formula  symmetry  theory  result  expt.
LaTiO₃  #167  r2SCAN+U  dE_g/dP -15.0 meV/GPa; calculated dE_g/d ln V 2.66 eV; calculated volume deformation potential of the minimum direct band gap 1.33 eV; log-log slope of magnetic moment versus volume 0.45; bulk modulus B 177 GPa  -
Sr(N₃)₂  #70  r2SCAN meta-GGA  dE_g/dP 8.9 meV/GPa; calculated dE_g/d ln V -0.35 eV; calculated volume deformation potential of the minimum direct band gap -1.39 eV; bulk modulus B 39.0 GPa  bulk modulus = 49.1 GPa
C₁₀H₈CaCuO₁₁  #15  r2SCAN+rVV10  dE_g/dP 5.1 meV/GPa; calculated dE_g/d ln V -0.22 eV; calculated volume deformation potential of the minimum direct band gap 0.01 eV; bulk modulus B 43.9 GPa  -
Sc₂SnS₄  #63  r2SCAN meta-GGA  dE_g/dP -75.9 meV/GPa; calculated dE_g/d ln V 4.74 eV; calculated volume deformation potential of the minimum direct band gap 3.91 eV; bulk modulus B 62.5 GPa  -